Simulation summary

r²SCAN predicts that Ag₅F₇ [P1̄, no. 2] has an average volume per atom of 14.4 Å^3/atom.
r²SCAN predicts that SiP₂O₇ [P6₃/m, no. 176] has an average volume per atom of 11.6 Å^3/atom. As measured, SiP2O7 (P21/c) has a volume of 10.88 Å³/atom (diffraction).
r²SCAN gives BaH₂ [Pnma, no. 62] an average volume per atom of 18.5 Å^3/atom. As measured, BaH2 (Pnma) has a volume of 18.54 Å³/atom (diffraction).
r²SCAN gives AgBF₄ [Pnma, no. 62] an average volume per atom of 11.8 Å^3/atom. When it is measured, the volume is 12.09 Å³/atom (diffraction).
r2SCAN+rVV10 gives Sn₂Sr₅As₆ [Pbam, no. 55] an average volume per atom of 28.8 Å^3/atom. Measurements on it find a volume of 28.80 Å³/atom (150 K, diffraction).
r²SCAN predicts that α-quartz-type BAsO₄ has an average volume per atom of 10.3 Å^3/atom. Experiment gives it a volume of 10.25 Å³/atom (diffraction).
r2SCAN+U predicts that Mo₂VCsO₈ [P3̄m1, no. 164] has an average volume per atom of 19.0 Å^3/atom. Measurements on it find a volume of 18.45 Å³/atom (diffraction).
r²SCAN gives pyrite-type SnO₂ an average volume per atom of 11.1 Å^3/atom. In experiments on SnO2 (P42/mnm), the volume is 11.92 Å³/atom (diffraction).
r²SCAN predicts that BeGeAsP [Cc] has an average volume per atom of 18.6 Å^3/atom.
r2SCAN+rVV10 gives ZnHgSe₂ [Cm, no. 8] an average volume per atom of 25.4 Å^3/atom.
r²SCAN gives SnS2 [Fd-3m] an average volume per atom of 23.7 Å^3/atom.
r2SCAN+rVV10 predicts that PrKTe₄ [P4/nbm, no. 125] has an average volume per atom of 35.0 Å^3/atom. Experimentally, it has a volume of 34.89 Å³/atom (diffraction).
r²SCAN predicts that BaZn₃V₂O₁₀H₂ [R3̄m, no. 166] has an average volume per atom of 11.8 Å^3/atom. In experiments on it, the volume is 12.01 Å³/atom (293 K, diffraction).
r2SCAN+rVV10 gives WBi₆O₁₂ [R3̄, no. 148] an average volume per atom of 15.2 Å^3/atom.
r2SCAN+rVV10 gives Na2CdSnS4 [I-4] an average volume per atom of 25.9 Å^3/atom.
r²SCAN gives Ba3Yb2O5Te [P4/mmm] an average volume per atom of 20.5 Å^3/atom. Measurements on Ba3Yb2O5Te (P4/mmm) find a volume of 20.34 Å³/atom (180 K, diffraction).
r²SCAN predicts that RhSmSr₃O₆ [R3̄c, no. 167] has an average volume per atom of 14.5 Å^3/atom.
r2SCAN+U+rVV10 predicts that Cr₃In₂F₈ [P1̄, no. 2] has an average volume per atom of 16.8 Å^3/atom.
r²SCAN gives BaP₂O₆ [P2₁/c, no. 14] an average volume per atom of 14.1 Å^3/atom. Experimentally, it has a volume of 13.94 Å³/atom (diffraction).
r2SCAN+U predicts that K₂Co₃V₂O₁₀H₂ [C2/m, no. 12] has an average volume per atom of 12.1 Å^3/atom.
r²SCAN predicts that V₂FeS₄ [C2/m, no. 12] has an average volume per atom of 16.6 Å^3/atom.
r²SCAN predicts that hexagonal diamond Si has an average volume per atom of 20.2 Å^3/atom. When Si (Fd-3m) is measured, the volume is 20.02 Å³/atom (298 K, diffraction).
r²SCAN gives Tb₂S₃ [Pnma, no. 62] an average volume per atom of 21.8 Å^3/atom.
r²SCAN predicts that Pt₂TlS₃ [P3̄m1, no. 164] has an average volume per atom of 22.3 Å^3/atom.
r²SCAN predicts that La3ScO6 [Cmc21] has an average volume per atom of 16.3 Å^3/atom.
r2SCAN+rVV10 gives Nb₂AgF₁₂ [P1̄, no. 2] an average volume per atom of 13.9 Å^3/atom.
r²SCAN predicts that LiSrP [P63/mmc] has an average volume per atom of 22.2 Å^3/atom.
r2SCAN+U predicts that Ni₃O₄ [Cmmm, no. 65] has an average volume per atom of 9.9 Å^3/atom.
r²SCAN gives beta-Nb₂C an average volume per atom of 14.1 Å^3/atom.
r2SCAN+rVV10 gives V₂CaO₂F₈ [C2/m, no. 12] an average volume per atom of 13.5 Å^3/atom.
r²SCAN predicts that WPr₃O₆Cl₃ [P6₃/m, no. 176] has an average volume per atom of 15.8 Å^3/atom.
r²SCAN predicts that Ni₂YbGe₂ [I4/mmm, no. 139] has an average volume per atom of 15.9 Å^3/atom.